Calculated properties

Formula, Symmetry, Case, Theory, Atomic volume [Å3/atom], measured
wurtzite GaN, P63mc, at 1.5 GPa, r²SCAN+rVV10, 11, GaN (P63mc) at ambient pressure: volume 11.52 Å³/atom (diffraction)
GeSi3O8, C2, -2.25% biaxial strain in the (001) plane, DFT-PBE, 15, -
Li3NbS4, #215, -, DFT (r2SCAN), 28, -
PbSi6C7, #160, -, PET-MAD-S 1.6 (machine-learned potential), 11, -
InAlO3, #161, -1% isotropic strain within the (0001) plane, DFT (LDA), 10, -
CsSnBrI2 perovskite, #123, -, DFT-PBEsol, 44, -
PtNi3GeSi3, #6, +1.5% [100] uniaxial strain, DFT-PBEsol, 13, -
Li2FeNi3O8, #166, +1.5% [0001] uniaxial strain, PET-OMat-S (machine-learned potential), 10, -
InGaTe3, #12, -, SevenNet-0 (machine-learned potential), 34, -
PtNi3Ge2Si2, #6, +2% [001] uniaxial strain, DFT (LDA), 13, -
NbAl, #123, -, MACE-MPA-0 (machine-learned potential), 17, -
TiCo3Al2, #164, -, EAM (force field), 14, -
MgZn3S2Te2, P3m1, -, DFT-PBE, 25, -
Rb2Mg2SbBi, #99, -, DFT-PBE, 36, -
Hf2TiO6, #139, pressure: 4 GPa, DFT-PBEsol, 10, -
TaC2, #191, -, SCAN, 9, -
Ni3Sn-type LaAl3, P63/mmc, -, PET-MAD-S 1.6 (machine-learned potential), 22, -
GeTiO4, P-3m1, -, DFT-PBEsol, 23, -
CoNiSi4, #166, -1.6% isotropic strain within the (11-20) plane, DFT-PBE, 13, -
YCrO3, #167, -0.5% isotropic strain within the (0001) plane, PET-OMat-S (machine-learned potential), 11, -
Sr2HfTiO6, #83, -0.5% [001] uniaxial strain, SevenNet-0 (machine-learned potential), 13, -
Zn2InAl3O8, #8, -1.5% isotropic strain within the (100) plane, DFT-PBE, 11, -
Ca2LaTaO6, #87, -, MACE-MPA-0 (machine-learned potential), 15, -
Pd2Si, #194, pressure: 1.5 GPa, DFT (r2SCAN), 14, Pd2Si (P-62m) at ambient pressure: volume 13.94 Å³/atom (diffraction)
MgSiO3, #161, -, DFT-PBEsol, 8, MgSiO3 (Pbca): volume 10.41 Å³/atom (diffraction)
SnSi4Ge5, R3m, -, GFN1-xTB (tight binding), 24, -
Fe3Co4PtPd4, #25, -2.25% isotropic strain within the (010) plane, DFT-PBEsol, 12, -
Sn5ZnO6, #25, -2% [010] uniaxial strain, PBE+D3(BJ), 17, -
Bi2GaInO6, #187, -, DFT-PBE, 15, -
ZrTaSi2, #123, -, DFT-PBEsol, 18, -
LiNiAsO4, #82, -, PET-OMat-S (machine-learned potential), 13, -
Li2AuP, #194, +1.2% isotropic strain within the (0001) plane, MACE-MPA-0 (machine-learned potential), 16, -